DFT results

wurtzite CuCl (space group P6_3mc) was studied in r2SCAN meta-GGA, where its average volume per atom equals 19.2 Å³/atom. In the lab, CuCl (P63mc) shows a volume of 21.25 Å³/atom (diffraction).

Zr3WO8 (space group P1) was studied in DFT (PBE), where its average volume per atom equals 11.6 Å³/atom.

TiSi6C7 (space group R3m) (under uniaxial strain of -0.75% in the [0001] direction) was studied in PET-OMat-S (machine-learned potential), where its average volume per atom equals 10.8 Å³/atom.

Within PET-MAD-S 1.6 (machine-learned potential), ordered Ga0.5Al0.5 (space group P-3m1) (+2.4% (0001) biaxial strain) is found to have an average volume per atom of 17.0 Å³/atom.

Within DFT (PBEsol), B1 BaSe (pressure: 2 GPa) is found to have an average volume per atom of 33.6 Å³/atom. Experimentally, BaSe (Fm-3m) at ambient pressure has a volume of 35.94 Å³/atom (diffraction).

ordered W0.5Mo0.5Ge0.5Si1.5 (space group P4mm) was studied in DFT (PBEsol), where its average volume per atom equals 13.7 Å³/atom.

Within AM05, SnAs2S2Te2 (space group I-4m2) is found to have an average volume per atom of 24.9 Å³/atom.

Within PET-OMat-S (machine-learned potential), Mg2NiCd2Zn (space group F222) is found to have an average volume per atom of 18.4 Å³/atom.

ZrTi2Si3O12 (space group P1) was studied in SevenNet-l3i5+D3(BJ) (machine-learned potential), where its average volume per atom equals 15.9 Å³/atom.

Within PET-OMat-S (machine-learned potential), EuGe2 (space group P6/mmm) (+2% (0001) biaxial strain) is found to have an average volume per atom of 25.0 Å³/atom.

Within WC, ordered BaHf0.5Zr0.5O3 (space group P4/mmm) is found to have an average volume per atom of 14.6 Å³/atom.

In3GaAl2Sb6 (space group Cm) was studied in DFT-LDA, where its average volume per atom equals 31.2 Å³/atom.

Within LDA+SOC, 1T-SnSe2 (space group P-3m1) (-1% biaxial strain in the (0001) plane) is found to have an average volume per atom of 24.5 Å³/atom. When unstrained SnSe2 (P-3m1) is measured, the volume is 25.73 Å³/atom (diffraction).

Within r2SCAN meta-GGA, SnSiO4 (space group Pc) (-1% biaxial strain in the (001) plane) is found to have an average volume per atom of 15.4 Å³/atom.

La2CoO4 (space group I4/mmm) (-1% biaxial strain in the (001) plane) was studied in SevenNet-l3i5 (machine-learned potential), where its average volume per atom equals 13.7 Å³/atom. When unstrained La2CoO4 (Cmce) is measured, the volume is 13.50 Å³/atom (diffraction).

ordered Cs0.75Rb0.25Cl0.25I0.75 (space group R-3m) (+1% (10-10) biaxial strain) was studied in DFT (PBEsol), where its average volume per atom equals 42.8 Å³/atom.